DFT results

GaIn4N4Sb (space group R3m, No. 160) by DFT-PBEsol (remark: without LO-TO splitting) => highest optical phonon frequency at Γ 659 cm^-1
Ti3S5Se (space group Cm, No. 8) by r2SCAN+D3(BJ) => atomic volume 20 Å^3/atom
AgAlTe2 (space group P-4m2) by rVV10 => hole effective mass (harmonic mean over directions) 0.141 mₑ, arithmetic mean of the Voigt and Reuss shear moduli 14.33 GPa, E_VRH 38.76 GPa, C11 68.97 GPa, C12 23.97 GPa
VPt (space group P4/mmm) by DFT-r2SCAN => lattice parameter along the a axis 2.685 Å, cell parameter along the c axis 3.886 Å, density 14.59 g cm⁻³, ⟨d_NN⟩ 2.685 Å, shortest Pt–neighbor distance in the first coordination shell 2.685 Å, largest Pt–ligand distance in the first coordination shell 2.716 Å [experiment: a = 2.694, c = 3.88 Å (diffraction)]
KInS2 (space group R3m) by SCAN => atomic volume 24 Å^3/atom [experiment: KInS2 (C2/c): volume = 27.91 Å³/atom (diffraction)]
zinc blende Si0.5Ge0.5, +1.5% biaxial strain in the (111) plane by WC => atomic volume 22 Å^3/atom
ScAgTe2 (space group P-421m) by MS0 => theoretical E_g 0.7 eV
ordered Sr2AsCl0.5Br0.5 (space group P2/m, No. 10) by DFT-PBEsol (remark: doubtful) => effective mass of electrons 0.40 mₑ
La3AsP (space group C2/m) by MACE-MPA-0 (machine-learned potential) => atomic volume 33 Å^3/atom
GaPOS3 (space group P1, No. 1), -2.4% uniaxial strain along [001] by DFT-r2SCAN (remark: without LO-TO splitting) => highest optical phonon frequency at Γ 973 cm^-1
CuVTi2 (space group P42/mmc, No. 131) by rev-vdW-DF2+SOC => electronic density of states near the Fermi level (within about 0.4 eV) 1.109 states/eV per atom
ordered Ba0.5Sr0.5ZnSi0.5Sn0.5 (space group P3m1, No. 156) by DFT-HSE06 => ΔH_f -0.5 eV per atom